DFT results

rVV10 gives trigonal ScGe2SbSe5 in P3m1, no. 156 a volume of 25.1 Å³ per atom. rev-vdW-DF2 gives rhombohedral InPbTe in R-3m, no. 166 (under 1.5 GPa pressure) a volume of 36.3 Å³ per atom. MACE-MPA-0 (machine-learned potential) gives monoclinic Bi2Sb2Se3Te3 in C2/m, no. 12 a volume of 32.8 Å³ per atom. DFT-LDA gives AlGaSb2 in P3m1 a volume of 28.5 Å³ per atom. SevenNet-l3i5 (machine-learned potential) gives tetragonal Mn3CoNi8 in P4/mmm, no. 123 a volume of 11.3 Å³ per atom. DFT (PBEsol) gives orthorhombic V2NbMoO8 in Cmmm, no. 65 a volume of 10.5 Å³ per atom. PET-OMAD-S (machine-learned potential) predicts that trigonal ordered Cd0.5Hg0.5Te in P3m1, no. 156 (-1.2% uniaxial deformation along [1-100]) has a volume of 34.3 Å³ per atom. DFT (PBE) predicts that rhombohedral Li4In2PbSn in R-3m, no. 166 has a volume of 20.5 Å³ per atom. DFT (PBE) predicts that trigonal MnZnOS in P3m1, no. 156 (-1.5% uniaxial deformation along [0001]) has a volume of 16.7 Å³ per atom. PW91 gives Ta2NbWS8 in P2/m a volume of 19.2 Å³ per atom. MACE-MPA-0 (machine-learned potential) gives orthorhombic CaRuO3 in Imma, no. 74 a volume of 11.8 Å³ per atom. Measurements on CaRuO3 (Pnma) find a volume of 11.29 Å³/atom (diffraction). r2SCAN meta-GGA predicts that InAlSb2 in R3m has a volume of 32.3 Å³ per atom.